Simulation summary

| Formula | Symmetry | System | Theory | Result | experiment |
|---|---|---|---|---|---|
| WMoS$_{3}$Se | P3m1 | - | PBE+D3(BJ) | unit-cell parameter a 3.182 angstrom; cell length c 12.25 angstrom; volumetric mass density 7.030 g/cm³; average nearest-neighbor distance 2.426 angstrom; shortest center-to-vertex distance in the Se coordination polyhedron 2.527 angstrom; maximum first-shell bond length around selenium 2.527 angstrom | - |
| CrVO$_{3}$ | R32 | - | DFT (PBE) | unit-cell parameter a 4.923 angstrom; cell length c 14.10 angstrom; volumetric mass density 5.080 g/cm³; average nearest-neighbor distance 1.969 angstrom; shortest center-to-vertex distance in the O coordination polyhedron 1.966 angstrom; maximum first-shell bond length around oxygen 2.049 angstrom | - |
| CoNbO$_{4}$ | Cmmm | - | DFT (PBEsol) | unit-cell parameter a 6.331 angstrom; b lattice parameter 6.404 angstrom; cell length c 2.971 angstrom; volumetric mass density 5.952 g/cm³; average nearest-neighbor distance 1.907 angstrom; shortest center-to-vertex distance in the Co coordination polyhedron 1.887 angstrom | - |
| ZrSnS$_{2}$Se$_{2}$ | Cm | - | r²SCAN+D3(BJ) | unit-cell parameter a 13.61 angstrom; b lattice parameter 3.728 angstrom; cell length c 6.533 angstrom; volumetric mass density 4.837 g/cm³; average nearest-neighbor distance 2.601 angstrom; angle between the a and c axes of the conventional cell 116.5 deg | - |
| MgCdZnO3 | Imm2 | - | DFT (PBE) | unit-cell parameter a 3.373 angstrom; b lattice parameter 3.384 angstrom; cell length c 14.43 angstrom; volumetric mass density 5.045 g/cm³; average nearest-neighbor distance 2.040 angstrom | - |
| WMoO$_{6}$ | - | sheet | DFT (PBE) | unit-cell parameter a 3.724 angstrom; b lattice parameter 3.852 angstrom; average nearest-neighbor distance 1.786 angstrom; z$_{max}$ − z$_{min}$ of the atomic positions 6.439 angstrom | - |
| Ta$_{2}$NbSi$_{6}$ | C222 | biaxially strained by -1.6% in the (100) plane | DFT (PBE) | unit-cell parameter a 4.843 angstrom; b lattice parameter 8.202 angstrom; cell length c 6.501 angstrom; volumetric mass density 8.017 g/cm³; average nearest-neighbor distance 2.551 angstrom; shortest center-to-vertex distance in the Si coordination polyhedron 2.534 angstrom | - |
| SnSiO$_{4}$ | Pmma | P = 3 GPa | r2SCAN meta-GGA | unit-cell parameter a 5.471 angstrom; b lattice parameter 5.648 angstrom; cell length c 8.368 angstrom; volumetric mass density 2.707 g/cm³; average nearest-neighbor distance 1.692 angstrom; shortest center-to-vertex distance in the O coordination polyhedron 1.595 angstrom | - |
| PtAu | P-6m2 | +0.5% strain applied along the [0001] axis | r2SCAN meta-GGA | unit-cell parameter a 2.799 angstrom; cell length c 4.853 angstrom; volumetric mass density 19.77 g/cm³; average nearest-neighbor distance 2.799 angstrom; shortest center-to-vertex distance in the Au coordination polyhedron 2.799 angstrom; maximum first-shell bond length around gold 2.915 angstrom | - |
| SnSi3Ge4 | Cm | +1.5% biaxial strain in the (100) plane | r2SCAN meta-GGA | unit-cell parameter a 14.97 angstrom; b lattice parameter 4.060 angstrom; cell length c 7.056 angstrom; volumetric mass density 4.330 g/cm³; average nearest-neighbor distance 2.447 angstrom; shortest center-to-vertex distance in the Ge coordination polyhedron 2.414 angstrom | - |
| trigonal tellurium | P3$_{1}$21 | biaxially strained by +0.75% in the (11-20) plane | PBE+D3(BJ) | unit-cell parameter a 4.323 angstrom; cell length c 6.006 angstrom; volumetric mass density 6.584 g/cm³; average nearest-neighbor distance 2.931 angstrom; shortest center-to-vertex distance in the Te coordination polyhedron 2.930 angstrom; maximum first-shell bond length around tellurium 2.933 angstrom | unstrained Te (hexagonal A8, P3121): a = 4.457, c = 5.926 Å; unstrained Te (hexagonal-rhombohedral, P3121): density 6.25 g/cm³ |
| triclinic CaGe$_{2}$O$_{5}$ | - | +3% strain applied along the [010] axis | DFT (PBE) | unit-cell parameter a 5.449 angstrom; b lattice parameter 5.763 angstrom; cell length c 6.957 angstrom; volumetric mass density 4.617 g/cm³; average nearest-neighbor distance 1.865 angstrom; shortest center-to-vertex distance in the O coordination polyhedron 1.779 angstrom | CaGe2O5 (P-1): c = 6.862 Å (powder X-ray diffraction, on the paper's own axes); unstrained CaGe2O5 (phase not stated): density 4.86 g/cm³ |
| Sn$_{2}$GeSiO$_{8}$ | Cmm2 | - | DFT (PBEsol) | unit-cell parameter a 6.406 angstrom; b lattice parameter 6.422 angstrom; cell length c 6.018 angstrom; volumetric mass density 6.253 g/cm³; average nearest-neighbor distance 1.873 angstrom | - |
| BaAg2SnS4 | I222 | - | DFT (PBE) | unit-cell parameter a 6.851 angstrom; b lattice parameter 7.366 angstrom; cell length c 8.312 angstrom; volumetric mass density 4.751 g/cm³; average nearest-neighbor distance 2.553 angstrom; shortest center-to-vertex distance in the S coordination polyhedron 2.430 angstrom | a = 6.885, b = 7.122, c = 8.136 Å (single crystal, single-crystal X-ray diffraction, on the paper's own axes), density 4.994 g/cm³ (orthorhombic, directly measured density) |
| BiCoO2S | Pmm2 | - | rev-vdW-DF2 | unit-cell parameter a 3.577 angstrom; b lattice parameter 4.246 angstrom; cell length c 4.906 angstrom; volumetric mass density 7.398 g/cm³; average nearest-neighbor distance 2.053 angstrom | - |
| In$_{3}$Ga | Cmmm | P = 1 GPa | DFT (PBEsol) | unit-cell parameter a 4.520 angstrom; b lattice parameter 4.884 angstrom; cell length c 8.408 angstrom; volumetric mass density 7.411 g/cm³; average nearest-neighbor distance 3.028 angstrom; shortest center-to-vertex distance in the In coordination polyhedron 2.966 angstrom | - |